DFT results

Q: What does r²SCAN give for Ca2 N3 Sb1 (space group No. 12)?
A: The cell volume per atom is 13.4 Å^3/atom.

Measurements on Te (P3121) find a volume of 34.00 Å³/atom (diffraction).
Q: What does r2SCAN+D4 give for Te (space group No. 221)?
A: The cell volume per atom is 32.0 Å^3/atom.

Task: estimate the r2SCAN+rVV10 result for Mo2 O7 W1 (space group No. 14).
Answer: cell volume per atom 11.2 Å^3/atom

Experiment gives Ag3 K1 Se2 (C2/m) a volume of 23.98 Å³/atom (diffraction).
Q: What does r2SCAN+rVV10 give for Ag3 K1 Se2 (space group No. 12)?
A: The cell volume per atom is 23.4 Å^3/atom.

Q: What does r²SCAN give for La1 N6 Nb1 Ta2 (space group No. 12)?
A: The cell volume per atom is 13.6 Å^3/atom.

Task: estimate the r²SCAN result for B1 Ir2 Sc6 (space group No. 14).
Answer: cell volume per atom 18.9 Å^3/atom

Q: What does r²SCAN give for Mn1 Si8 W3 (space group No. 123)?
A: The cell volume per atom is 13.1 Å^3/atom.

Q: What does r2SCAN+rVV10 give for Ru1 Sb4 Y3 (space group No. 26)?
A: The cell volume per atom is 26.6 Å^3/atom.

Task: estimate the r²SCAN result for Pt3 Si1 (space group No. 63).
Answer: cell volume per atom 15.4 Å^3/atom

When O2 Te1 (P41212) is measured, the volume is 14.66 Å³/atom (diffraction).
Task: estimate the r2SCAN+rVV10 result for O2 Te1 (space group No. 14).
Answer: cell volume per atom 15.5 Å^3/atom

Q: What does r2SCAN+rVV10 give for In1 Nb1 Te3 (space group No. 129)?
A: The cell volume per atom is 29.1 Å^3/atom.

As measured, In2O3 (R-3c) has a volume of 12.61 Å³/atom (diffraction).
Q: What does r2SCAN+U give for corundum-type In2O3 (space group No. 167) (spin polarisation off)?
A: The cell volume per atom is 12.8 Å^3/atom.

Q: What does r2SCAN+rVV10 give for Te4 W1 Zr1 (space group No. 12)?
A: The cell volume per atom is 28.7 Å^3/atom.

Q: What does r²SCAN give for Ba1 O6 Pd1 Sc2 (space group No. 62)?
A: The cell volume per atom is 13.4 Å^3/atom.

Task: estimate the r2SCAN+rVV10 result for Sn2MoO7 (space group P21).
Answer: cell volume per atom 12.0 Å^3/atom

Task: estimate the r²SCAN result for La1 Pd1 Sn1 (space group No. 189).
Answer: cell volume per atom 24.0 Å^3/atom